First-principles data

PET-OMat-S (machine-learned potential) gives scandium orthoniobate (#115) a volume of 11.0 Å3/atom. DFT (LDA) gives AlKO6Ru2 (#44) ((001) plane strained biaxially by +0.5%) a strain energy of 0.523 meV per atom and an average in-plane stress (tensile positive) of 1.514 GPa. MACE-MPA-0 (machine-learned potential) predicts that AgCs2F6Sc (#225) has a modulus of rigidity (Hill average) of 5.39 GPa, an E_Hill of 15.29 GPa, an elastic modulus C11 of 33.92 GPa, an elastic modulus C12 of 30.22 GPa, an elastic modulus C44 of 10.60 GPa and a Poisson's ratio (Voigt–Reuss–Hill average) of 0.419. DFT-PBE gives Mo2NbO10V (#99) (shear strain of +1.2% between the [001] and [100] directions) a mean NN distance of 1.762 Å, a shortest Mo–neighbor distance in the first coordination shell of 1.783 Å and a maximum first-shell bond length around molybdenum of 1.801 Å. DFT-PBE predicts that ordered Hg0.5Zn0.5Se (#156) ((0001) plane strained biaxially by +0.8%) has a strain energy of 0.704 meV per atom and an average in-plane stress (tensile positive) of 0.636 GPa. DFT-PBEsol predicts that BiInSr (#194) (remark: doubtful: it includes the strain energy of another functional's geometry) has a formation energy of -0.47 eV/atom. In the lab, HgGa2S4 (I-4) shows a refractive index of 2.38 (at 10400 nm, in the basal plane, 298 K). DFT-PBE gives defect chalcopyrite mercury gallium sulfide a lowest zone-center optical phonon frequency (negative if imaginary) of 52.23 1/cm, an orientationally averaged electronic relative permittivity εr,∞ of 6.681 and a directionally averaged long-wavelength refractive index of 2.585. DFT (LDA) gives ReS2Se2Ti (#187) a volume of 18.5 Å3/atom. DFT (LDA) gives MnZn3 (P-6m2) (remark: not the ground state) a computed electronic band gap of 0.00 eV. DFT-PBE gives copper aluminium ditelluride (#166) (remark: without LO-TO splitting) a highest Γ-point phonon frequency of 257 1/cm. PBE0 gives ordered AlAs0.5Sb0.5 (#156) a computed electronic band gap of 1.46 eV. MACE-MPA-0 (machine-learned potential) predicts that SiGe (R-3m) has a bulk modulus K of 78 GPa. PET-MAD-S 1.6 (machine-learned potential) predicts that Hg6SSe5 (#156) has a modulus of rigidity (Hill average) of 14.41 GPa, an E_Hill of 39.27 GPa, an elastic modulus C11 of 67.07 GPa, an elastic modulus C12 of 40.53 GPa, an elastic modulus C13 of 33.35 GPa and an elastic modulus C33 of 80.65 GPa. DFT (LDA) gives AsB2N (#187) a directionally averaged hole effective mass (harmonic mean) of 0.085 m0. DFT-PBE predicts that BaIPPb (#25) has a volume of 49.1 Å3/atom. DFT (LDA) predicts that Co7Ru (#229) has a volume of 10.7 Å3/atom. In the lab, unstrained Al2O3 (C2/m) shows a volume of 9.37 Å³/atom (diffraction). DFT-PBEsol predicts that theta-Al2O3 (C2/m) (+0.8% biaxial strain in the (001) plane) has a volume of 9.6 Å3/atom. DFT-PBEsol gives Be2Na2O3 (#14) (shear strain of +2.25% between the [001] and [010] directions) (remark: without LO-TO splitting) a highest Γ-point phonon frequency of 823 1/cm. DFT-r2SCAN gives CdGeIn2O6 (#187) (in the ZnIn2GeO6 lattice) a near-Fermi-level density of states (DOS, window half-width ≈ 0.2 eV) of 0.086 states/eV per atom. MACE-MPA-0 (machine-learned potential) gives C2N4NbTa4V (#156) a formation energy of -0.75 eV/atom. DFT-PBEsol predicts that GeO6SiTi (#3) has a directionally averaged hole effective mass (harmonic mean) of 2.544 m0. MACE-MPA-0 (machine-learned potential) gives Ni4Re (#87) a lowest zone-center optical phonon frequency (negative if imaginary) of 165.1 1/cm. DFT-HSE06 gives a 2D sheet of copper tungsten sulfide a computed electronic band gap of 2.31 eV. DFT-PBE gives AlAsP2Sb2 (#156) a volume of 31.3 Å3/atom.